Simulation summary

Crystal  Symmetry  System  lab value  Functional  Remark  Result
perovskite-type RbNbO$_{3}$  Amm2  -1% equibiaxial strain in (001)  unstrained RbNbO3 (Amm2): volume = 13.63 Å³/atom (300 K, diffraction)  DFT-PBEsol  -  volume 13.3 Å³ per atom
Ga$_{2}$TeSe  P-3m1  +1.2% equibiaxial strain in (0001)  -  PET-OMAD-S+D3(BJ) (machine-learned potential)  -  energy relative to the unstrained structure 2.328 meV atom⁻¹; mean biaxial stress (tension positive) 1.191 GPa
CuAu-ordered InGaSb$_{2}$  -  -  -  DFT (LDA)  -  volume 31.1 Å³ per atom
tsumoite (BiTe)  -  -2% equibiaxial strain in (0001)  unstrained BiTe (P-3m1): volume = 33.94 Å³/atom (diffraction)  PET-MAD-S 1.6+D3(BJ) (machine-learned potential)  -  volume 34.3 Å³ per atom
Mg$_{2}$MoP$_{2}$F  P-6m2  -  -  PET-MAD-S 1.6 (machine-learned potential)  -  G$_{VRH}$ 31.69 GPa; Young's modulus (Voigt–Reuss–Hill average) 84.92 GPa; C$_{11}$ 131.8 GPa; C$_{12}$ 33.93 GPa; C$_{13}$ 79.52 GPa; C$_{33}$ 197.0 GPa
cubic SrTiO3  Pm-3m  -3.6% biaxial strain in the (110) plane  unstrained SrTiO3 (Pm-3m): volume = 11.91 Å³/atom (diffraction)  DFT-PBE  -  volume 11.6 Å³ per atom
In$_{2}$GaSb$_{3}$  Imm2  -  -  vdW-DF-cx  -  volume 33.5 Å³ per atom
MoCo$_{2}$  Fd-3m  +2.4% equibiaxial strain in (001)  -  DFT-PBE  -  magnetic moment 0.60 μB/atom
W$_{2}$NbCrN$_{4}$  P3m1  +2% equibiaxial strain in (0001)  -  DFT-r2SCAN  -  calculated electronic band gap 0.00 eV
Ag2I3  R-3c  -  -  DFT-r2SCAN  -  density 6.138 g/cm3; mean NN distance 2.970 angstrom; lattice parameter along the a axis 7.406 angstrom; cell length c 20.38 angstrom; average of the 4 shortest interatomic distances from the I site 2.984 angstrom
Pb$_{3}$SnTi$_{2}$O$_{9}$  Cmmm  -  -  PBEsol+U  -  hole effective mass m$_{h}$* harmonically averaged over directions 0.504 m₀
SnSiO$_{4}$  P2$_{1}$/c  uniaxially strained by +1% along [100]  -  rigid-ion Morse (force field)  -  volume 10.1 Å³ per atom
AgPS$_{3}$  C2/m  -  -  DFT-PBE  -  m$_{e}$* 1.42 m₀
CaTi2O4-type MgAl$_{2}$O$_{4}$  -  -  -  rigid-ion Morse (force field)  -  energy relative to the R3m phase -13.52 meV atom⁻¹
Ag$_{3}$Sn  Pm-3m  -  Ag3Sn (Pmmn): volume = 18.49 Å³/atom (diffraction)  SevenNet-l3i5 (machine-learned potential)  -  volume 19.6 Å³ per atom
β′-AgCd  -  -  -  DFT-r2SCAN  without LO-TO splitting  highest optical phonon frequency at Γ 129 cm^-1
NiAgCu$_{2}$  P2  +3% equibiaxial strain in (001)  -  DFT-PBEsol  -  volume 12.9 Å³ per atom
Al$_{2}$SbBi  Pm  ordered, space group Pm, 44% unlike pairs  -  DFT-PBEsol  -  volume 30.6 Å³ per atom
Ta2NbW2C5  R-3m  -  -  PET-MAD-S 1.6 (machine-learned potential)  -  lowest optical-branch frequency at the BZ center (negative for an imaginary mode) 59.87 cm^-1
TaNbS$_{5}$  Imma  -  -  DFT-PBEsol  -  DOS near E$_{F}$ (about ±0.4 eV) 0.414 states/eV per atom
CoNiB$_{2}$  P2$_{1}$/m  -  -  DFT-PBEsol  -  shortest Ni–neighbor distance in the first coordination shell 2.077 angstrom; maximum first-shell Ni–neighbour separation r$_{max}$ 2.162 angstrom
Nb$_{6}$WC$_{2}$As$_{5}$  P3m1  -  -  DFT-PBEsol  -  E$_{f}$ -0.43 eV/atom
GaNbS$_{4}$  P2/m  -1.5% equibiaxial strain in (100)  -  HSE03  doubtful: the step to a band edge, which was taken from another method's bands, may not hold here  calculated electronic band gap 0.00 eV
GaTe  -  two-dimensional crystal, strained +6% along both in-plane axes  -  DFT-r2SCAN  -  EA 4.48 eV